Calculated properties

Compound, Symmetry, Method, Mean atomic volume [Å³ per atom], expt.
zincblende GaP, F-43m, "PET-OMATPES (a learned potential that was trained on r2SCAN), at its own relaxed structure and not DFT's", 20, volume 20.24 Å³/atom (diffraction)
rocksalt TiC, -, "PET-MAD (a learned potential that was trained on r2SCAN), at its own relaxed structure and not DFT's", 10, volume 10.13 Å³/atom (diffraction)
rocksalt CdO, -, optB88-vdW, 13, volume 12.94 Å³/atom (diffraction)
rutile CoF2, -, DFT-PBEsol, 11, volume 11.68 Å³/atom (diffraction)
L10 TiRh, -, r2SCAN+rVV10, 15, volume 14.95 Å³/atom (diffraction)
trigonal Cs3Bi2I6Cl3, P-3m1, DFT-HSE06, 44, -
cubic YbAl2, Fd-3m, vdW-DF3-opt2, 20, -
1T-ZrS2, -, DFT-HSE06, 26, -
cubic FeS2, -, DFT-PBEsol, 13, volume 13.25 Å³/atom (diffraction)
monoclinic CsSbSe2, P2_1/c, BEEF-vdW, 40, volume 35.65 Å³/atom (diffraction)
mixed-valence perovskite CsAuI3, -, LAK, 45, "volume 41.49 Å³/atom (297 K, diffraction)"
half-Heusler HoNiSb, -, r2SCAN+rVV10, 20, volume 20.46 Å³/atom (diffraction)